Simulation summary

| Compound | Space group | System | Theory | Remark | Result | measured |
|---|---|---|---|---|---|---|
| hexagonal iron monogermanide | - | - | HSE | - | elastic constant C13 21.38 GPa; elastic constant C33 207.0 GPa; elastic constant C44 39.27 GPa; largest on-site spin moment 2.916 Bohr magnetons; isotropic Poisson ratio (VRH) 0.222; aggregate compressional wave velocity V_P 4.985 km/s | ordered moment 1.67 μB (hexagonal, for Fe, 4.2 K) |
| WNb2S2Te4 | P3m1 | - | rev-vdW-DF2 | - | ΔE_f -0.48 eV atom⁻¹ | - |
| hcp elemental tantalum | - | - | HSE | - | volume 18.4 Å3/atom | Ta (P-421m): volume 18.44 Å³/atom (295 K, diffraction) |
| RhMnTiGe | F-43m | - | HSE | - | volume 13.0 Å3/atom | - |
| TiMoCo4Ag2 | P-4m2 | - | HISS | - | near-Fermi-level density of states (DOS, window half-width ≈ 0.2 eV) 0.390 states/eV per atom | - |
| Ga3Se2S | Immm | - | r²SCAN | - | density 5.621 g/cm³; average distance from each atom to its closest neighbor 2.658 Å; cell length a 3.825 Å; cell parameter along the b axis 5.365 Å; c lattice constant 11.49 Å; average distance from the Ga site to its 6 nearest neighbors 2.699 Å | - |
| Al₄BaSe₇ | C2/c | - | HSE | - | computed smallest direct gap 2.740 eV | - |
| Hf₂LiCl₆ | P-31m | under 1 GPa pressure | HSE | - | computed band-gap energy 0.00 eV | - |
| ZnSr₂O₂I₂ | C2/m | - | GGA-PBEsol | - | G_VRH 17.18 GPa; Hill Young's modulus E_H 44.55 GPa; isotropic Poisson ratio (VRH) 0.296; aggregate compressional wave velocity V_P 3.380 km/s; isotropic aggregate V_S 1.818 km/s | - |
| Ga₃Co₂Zr₃ | P-62m | - | PET-OMat-S (machine-learned potential) | - | G_VRH 60.92 GPa; Hill Young's modulus E_H 156.5 GPa; elastic constant C11 190.4 GPa; elastic constant C12 89.12 GPa; elastic constant C13 87.09 GPa; elastic constant C33 181.8 GPa | - |
| Ni3PdPt4Sn4 | Cm | - | SOGGA | doubtful: it includes the strain energy of another functional's geometry | ΔE_f -0.33 eV atom⁻¹ | - |
| FeCo3Pd | P1 | Cm order | MACE-MPA-0 (machine-learned potential) | - | volume 12.2 Å3/atom | - |
| Sn₆TeSe | Pmm2 | ε_biax = +1.6% in the (010) plane | GGA-PBEsol | - | volume 28.5 Å3/atom | - |
| Cr2VNb2N5 | P1 | P1 order | HSE | doubtful | largest on-site spin moment 2.774 Bohr magnetons | - |
| Sc2Al3SiGe | P-1 | +4.5% biaxial strain in the (001) plane, other dimensions held | HSE03 | - | near-Fermi-level density of states (DOS, window half-width ≈ 0.4 eV) 0.289 states/eV per atom | - |
| TlAg₂CsSe₂ | P-3m1 | - | GGA-PBEsol | - | volume 27.8 Å3/atom | - |
| CdPb₃Te₄ | Amm2 | - | r2SCAN+rVV10 | - | ΔE_f -0.40 eV atom⁻¹ | - |
| Ga₅B₃N₇P | P3m1 | - | HSE | - | near-Fermi-level density of states (DOS, window half-width ≈ 0.4 eV) 0.052 states/eV per atom | - |
| GaAlIn₂Zr₄ | Cmmm | ε_biax = +1% in the (001) plane | PET-OMat-S (machine-learned potential) | - | volume 20.9 Å3/atom | - |
| Cu3IrIn8 | Pm-3m | - | r²SCAN | doubtful | near-Fermi-level density of states (DOS, window half-width ≈ 0.4 eV) 0.398 states/eV per atom | - |
| NbMnBa₂O₆ | Fm-3m | antiferromagnetic order between adjacent (111) planes | rMGGAC | - | computed band-gap energy 0.00 eV | - |
| WNbTe₄ | - | 2D sheet, ε_yy = +2%, other strain components zero, y in-plane and ⊥ shortest lattice vector | WC | - | near-Fermi-level density of states (DOS, window half-width ≈ 0.2 eV) 0.681 states/eV per atom | - |
| Na5CuN2 | I4/mmm | - | WC | - | volume 23.0 Å3/atom | - |
| Ta₈Si | I4/mmm | - | MACE-MPA-0 (machine-learned potential) | without LO-TO splitting | top zone-centre optical mode 313 cm-1 | - |